With r²SCAN, we obtain for AgFeSe2 [Pmc21] a conduction-band effective mass of 2.95 mₑ.
With r²SCAN, we obtain for AgHgPS$_{4}$ [Pc, #7] a conduction-band effective mass of 0.34 mₑ.
Calculations on Tl4BaS3 [I4/mcm] with r²SCAN yield a conduction-band effective mass of 0.27 mₑ.
With r²SCAN, we obtain for BeGa$_{2}$Se$_{4}$ [I$\bar{4}$2m, #121] a conduction-band effective mass of 0.20 mₑ.
Calculations on HfS$_{2}$I$_{2}$ [C2/m, #12] with r²SCAN+rVV10 yield a conduction-band effective mass of 1.90 mₑ.
With r²SCAN, we obtain for YSeI [Pmmn] a conduction-band effective mass of 0.95 mₑ.
With r²SCAN+rVV10, we obtain for SrSb$_{2}$S$_{4}$ [R$\bar{3}$m, #166] a conduction-band effective mass of 0.33 mₑ.
With r²SCAN+rVV10, we obtain for LiTiCoSn [F-43m] a conduction-band effective mass of 3.81 mₑ.
With r²SCAN+rVV10, we obtain for Ba$_{2}$Mg$_{3}$MnSb$_{4}$ [P3m1, #156] a conduction-band effective mass of 0.71 mₑ.
With r²SCAN+D4, we obtain for BiSbI4Cl2 [C2/m] a conduction-band effective mass of 0.36 mₑ.
Calculations on CuSi$_{2}$I$_{3}$ [P$\bar{3}$m1, #164] with r²SCAN yield a conduction-band effective mass of 0.32 mₑ.
Calculations on LaTaON2 [Imma] with r²SCAN yield a conduction-band effective mass of 0.28 mₑ.
With r²SCAN, we obtain for LiCa$_{2}$Zn$_{2}$P$_{3}$ [P6$_{3}$/mmc, #194] a conduction-band effective mass of 0.22 mₑ.
With r²SCAN, we obtain for Sr2LuSbO6 [P21/c] a conduction-band effective mass of 0.41 mₑ.
With r²SCAN+D4, we obtain for AgBiI$_{4}$ [P2/m, #10] a conduction-band effective mass of 0.41 mₑ.
Calculations on CuFe2GaTe4 [I-42m] with r²SCAN+rVV10 yield a conduction-band effective mass of 0.95 mₑ.
With r²SCAN, we obtain for Ga8P6Se2S [C2221] a conduction-band effective mass of 0.23 mₑ.
Calculations on AgReO4 [I41/a] with r²SCAN yield a conduction-band effective mass of 1.26 mₑ.
Calculations on chalcopyrite MnGeP$_{2}$ with r²SCAN yield a conduction-band effective mass of 0.75 mₑ.
Calculations on Tl$_{2}$HgSiS$_{4}$ [I$\bar{4}$2m, #121] with r²SCAN yield a conduction-band effective mass of 0.44 mₑ.
With r²SCAN, we obtain for AgAuBr$_{2}$ [Pccm, #49] a conduction-band effective mass of 0.43 mₑ.
Calculations on CuI [P63/mmc] with r²SCAN yield a conduction-band effective mass of 0.29 mₑ. Measurements on CuI (F-43m) find an electron mass of 0.3 m_e (quoted handbook value).
Calculations on LiYS$_{2}$ [R$\bar{3}$m, #166] with r²SCAN yield a conduction-band effective mass of 0.49 mₑ.
Calculations on pseudowollastonite-type BaGeO$_{3}$ with r²SCAN yield a conduction-band effective mass of 0.47 mₑ.
Calculations on InAlSi$_{2}$Te$_{6}$ [R3, #146] with r²SCAN+rVV10 yield a conduction-band effective mass of 0.43 mₑ.
With r²SCAN, we obtain for Tl$_{2}$ZrS$_{3}$ [P2$_{1}$/m, #11] a conduction-band effective mass of 1.29 mₑ.
Calculations on HfZr2Cl6 [Cm] with r²SCAN+rVV10 yield a conduction-band effective mass of 0.80 mₑ.
Calculations on Ga$_{2}$Te$_{3}$ [Imm2, #44] with r²SCAN+rVV10 yield a conduction-band effective mass of 0.26 mₑ. Measurements on Ga2Te3 (α, cubic, F-43m) find an electron mass of 0.39 m_e.
Calculations on B3PS2 [R3m] with r²SCAN yield a conduction-band effective mass of 0.44 mₑ.
Calculations on TlLaCd$_{3}$Se$_{5}$ [P3m1, #156] with r²SCAN+rVV10 yield a conduction-band effective mass of 0.21 mₑ.
With r²SCAN, we obtain for Li$_{7}$BiO$_{6}$ [R3, #146] a conduction-band effective mass of 0.85 mₑ.
With r²SCAN+rVV10, we obtain for Ba$_{2}$Si [Pnma, #62] a conduction-band effective mass of 0.30 mₑ.